First-principles data

## Ti2InC (P63/mmc), neutral point defect Va_{C}, relative to the pure elements, supercell of 32 atoms
DFT-PBE results
remark: doubtful: it includes the strain energy of another functional's geometry
defect formation enthalpy ΔHf: 3.35 eV

## cesium tin(IV) iodide (111) surface (Fm-3m), 13.9 Å thick
DFT-PBE results
IP: 5.72 eV
lab value: Cs2SnI6 (Fm-3m): ionisation energy = 5.94 eV (powder, 300 K, UPS)

## ordered Ge0.5Si0.5O2 (001) surface (P21), 7.0 Å thick
HSE06@PBE results
calculated band gap Eg: 4.88 eV

## RbF (Fm-3m), (001) surface, 10.9 Å film
DFT (LDA) results
electron affinity: 0.92 eV

## GaAl2PAs2 (Cm), point defect Se_{P}, substitution level 1/6
DFT (LDA) results
remark: doubtful: it includes the strain energy of another functional's geometry
substitutional energy: 0.59 eV

## 2H-gallium(II) sulfide, nanosheet, 3L
r2SCAN+D3(BJ) results
calculated band gap Eg: 2.17 eV
lab value: GaS (hexagonal layered, P63/mmc): optical gap = 3.02 eV (few layers, film, 2 layers, UV-visible absorption spectroscopy)

## HfNbN2 (P3m1), neutral point defect O_{i}, relative to the pure elements, supercell of 36 atoms
DFT-PBE results
remark: doubtful: it includes the strain energy of another functional's geometry
defect formation enthalpy ΔHf: 0.38 eV

## YScIn2N4 (Cm)
DFT-PBE results
electron effective mass: 0.16 mₑ

## hcp yttrium (11-20) surface, 9.0 Å thick
DFT (LDA) results
work function Φ: 3.23 eV
lab value: Y (hcp, P63/mmc): work function = 3.1 eV (polycrystal)

## PdNiAl3 (P3m1), neutral Al vacancy (next to 6 Al, 3 Ni and 3 Pd), 30-atom cell, from the pure elements
MACE-MPA-0 (machine-learned potential) results
defect formation enthalpy ΔHf: 2.21 eV

## ZnCd5S6 (P31m)
PBE0@PBE results
calculated band gap Eg: 2.97 eV

## ordered Hg0.5Zn0.5Te (11-20) surface (P3m1), 4.4 Å thick
PBE+D3 results
remark: doubtful: it includes the strain energy of another functional's geometry
surface energy γ: 0.26 J m-2

## Nb3B4 (Immm), under -2% of biaxial strain in the (001) plane
DFT-PBE results
cell parameter a: 3.085 Å
length of lattice vector b: 3.241 Å
c-axis length: 14.26 Å
lab value: Nb3B4 (Immm): a = 3.137, b = 3.305, c = 14.82 Å (diffraction, on the paper's own axes)

## Ge2Sb2Te5 (Cm), (010) surface, 6.0 Å film
optB88-vdW results
remark: doubtful: it includes the strain energy of another functional's geometry
surface energy γ: 0.24 J m-2

## InBP2 (R3m)
MACE-MPA-0 (machine-learned potential) results
formation energy: 0.16 eV/atom

## NbReSi (10-10) surface (P-62m), 11.9 Å thick
RPBE results
work function Φ: 4.05 eV